Computed values

InZnPt<sub>2</sub>Sr (I-4m2, tetragonal)
functional: optPBE-vdW
formation energy: -0.71 eV/atom

NaLi2PBr6 (R-3)
functional: DFT (r2SCAN)
remark: without LO-TO splitting
highest zone-center phonon: 336 cm-1

HgCd<sub>2</sub>SeTe<sub>2</sub> (Imm2, orthorhombic)
functional: DFT (PBEsol)
shear modulus (Hill average): 13.95 GPa
Young's modulus (Hill average): 37.89 GPa
Poisson's ratio (Hill average): 0.358
longitudinal speed of sound in a polycrystal: 3.114 km/s
transverse speed of sound in a polycrystal: 1.466 km/s
elastic Debye temperature: 154.1 K

Ga2O3 (Pbcn)
functional: hybrid DFT (HSE06)
calculated band gap: 4.32 eV
experiment: Ga2O3 (β, C2/m): band gap 4.8 eV (298 K)

In<sub>2</sub>ZnGeO<sub>6</sub> (P-3m1, trigonal)
functional: MACE-MPA-0+D3(BJ) (machine-learned potential)
formation energy: -1.43 eV/atom

SnHgAg<sub>2</sub>S<sub>3</sub>Se (Cm, monoclinic), uniaxially strained by +2% along [010]
functional: DFT (PBEsol)
remark: without LO-TO splitting
highest zone-center phonon: 318 cm-1

CSe<sub>2</sub> (Cmce, orthorhombic), under 1.5 GPa
functional: r2SCAN+D3(BJ)
calculated band gap: 1.70 eV

rhombohedral Sb<sub>2</sub>Te<sub>3</sub> (R-3m, rhombohedral)
functional: MACE-MPA-0+D3(BJ) (machine-learned potential)
remark: without LO-TO splitting
highest zone-center phonon: 174 cm-1
experiment: highest zone-centre phonon 165 cm⁻¹ (rhombohedral, Raman spectroscopy)